Formula & Space group & System & Functional & Remark & Result & lab value \\
\hline
Li2O & Fm-3m & +1.6% biaxial strain in the (111) plane & GGA-PBE & - & volume 8 Å³/atom & unstrained Li2O (Fm-3m): volume = 8.23 Å³/atom (diffraction) \\
HfSnTe2Se2 & C2 & +1.5% uniaxial strain along [100] & PW91 & doubtful & hole mass (harmonic mean over directions) 0.909 m_e & - \\
Re2CoSi & F-43m, #216 & - & RPBE & - & density of states within about 0.2 eV of the Fermi level 0.586 states/eV per atom; mean Fermi velocity 3.178 10⁵ m/s; spin polarisation near the Fermi level -16.42 %; largest spin moment on one atom 1.491 μB & - \\
Al4Se3S & Cm, #8 & - & PBEsol+D3 & doubtful: it includes the strain energy of another functional's geometry & energy of formation -0.7 eV/atom & - \\
lonsdaleite (C) & P63/mmc & - & GGA-PBEsol & - & shear modulus (Hill average) 532.7 GPa; Young's modulus (Hill average) 1147 GPa; elastic constant C11 1217 GPa; elastic constant C12 108.0 GPa; elastic constant C13 18.99 GPa & C (diamond, Fd-3m): shear modulus = 530.6 GPa (300 K), Young's modulus = 1000 GPa \\
Bi2Te & P-3m1, #164 & +0.75% biaxial strain in the (0001) plane & PBE+D3 & doubtful & density of states within about 0.4 eV of the Fermi level 0.563 states/eV per atom & - \\
HfVO4 & P-4m2, #115 & - & GGA-PBEsol & - & energy of formation -2.9 eV/atom & - \\
TaSbSe5 & I4mm, #107 & - & GGA-PBEsol & - & volume 45 Å³/atom & - \\
SnSi4C5 & Imm2, #44 & - & PET-OMAD-S (machine-learned potential) & without LO-TO splitting & top optical phonon 845 cm-1 & - \\
MoTe2 & - & sheet & DFT-LDA & - & electron affinity 3.9 eV & - \\
CO2 & C2221, #20 & - & GGA-PBE & - & computed smallest direct gap 6.851 eV & - \\
HfZr3O8 & P-4m2, #115 & -2% uniaxial strain along [110] & GGA-PBEsol & - & computed band gap 4.1 eV & - \\